C4H7N3O2S (P2/c): theory against experiment

Volume
- calculated, r²SCAN+rVV10: 9.22 Å³/atom
- lab: 9.54 Å³/atom (200 K, diffraction)